DFT results

monoclinic ZrSnHf2Si2O12 (C2, No. 5), under uniaxial strain of -3% in the [010] direction by LDA => lattice constant a 11.38 Å, lattice parameter b 12.26 Å, c-axis lattice parameter 6.004 Å, theoretical density 3.792 g/cm³, mean nearest-neighbor separation 1.752 Å, shortest center-to-vertex distance in the Sn coordination polyhedron 1.915 Å
H12CuSnN2O6 (P-1), +3% biaxial strain in the (100) plane by PBEsol+D3 => maximum spin magnetic moment on a single atom 0.572 Bohr magnetons
HfZrO4 (I41/a), +1.6% uniaxial strain along [001] by PBE => average transverse strain -0.149 %
trigonal MgSnP2 (P3m1, No. 156) by SevenNet-l3i5 (machine-learned potential) (remark: without LO-TO splitting) => maximum zone-center phonon frequency (no LO-TO splitting) 334 cm^-1
NiSi (Pmmn) by PBEsol => lattice constant a 2.964 Å, lattice parameter b 3.263 Å, c-axis lattice parameter 4.677 Å, theoretical density 6.371 g/cm³, mean nearest-neighbor separation 2.334 Å; vs lab value: a = 3.021 Å (synchrotron powder XRD, on the paper's own axes); NiSi (orthorhombic, Pnma): density 5.97 g/cm³ (calculated from X-ray lattice constants)
orthorhombic TiTaCoAl3 (Amm2, No. 38), biaxially strained by +2.25% in the (010) plane, cell otherwise fixed by PBEsol => density of states N(E) averaged over approximately E_F ± 0.2 eV 0.480 states/eV per atom, strain energy per atom 13.45 meV/atom, average of the two in-plane principal stresses (tension taken as positive) 6.621 GPa
L10 FePt (P4/mmm, No. 123) by EAM (force field) (remark: without LO-TO splitting) => maximum zone-center phonon frequency (no LO-TO splitting) 232 cm^-1
trigonal TiSiO4 (P321, No. 150) by r²SCAN (remark: doubtful: it includes the strain energy of another functional's geometry) => E_form -3.11 eV per atom
orthorhombic PtAg4 (Immm, No. 71) by PBEsol => E_form 0.01 eV per atom
NiRhZnSi (F-43m), at 6 GPa by PET-OMat-S (machine-learned potential) (remark: without LO-TO splitting) => maximum zone-center phonon frequency (no LO-TO splitting) 273 cm^-1
orthorhombic TiTaAl6 (Cmmm, No. 65) by PET-MAD-S 1.6 (machine-learned potential) (remark: without LO-TO splitting) => maximum zone-center phonon frequency (no LO-TO splitting) 373 cm^-1
trigonal ordered Cd0.5Mg0.5S0.5Se0.5 (P3m1, No. 156) by PBE => average electron effective mass 0.17 m_e
rhombohedral Ti3VWC5 (R3m, No. 160), +3% [0001]/[1-100] shear strain by PBE => calculated energy gap 0.00 eV
rock-salt NbC by r²SCAN => density of states N(E) averaged over approximately E_F ± 0.2 eV 0.352 states/eV per atom, ⟨v_F⟩ 8.482 10⁵ m/s
Ru2Rh (Cmcm), -0.8% uniaxial strain along [100] by PBEsol => density of states N(E) averaged over approximately E_F ± 0.2 eV 0.854 states/eV per atom, strain energy per atom 1.385 meV/atom, uniaxial stress (+ tensile, − compressive) -4.108 GPa
trigonal Ge3SSeTe (P3m1, No. 156) by WC (remark: doubtful: it includes the strain energy of another functional's geometry) => E_form -0.19 eV per atom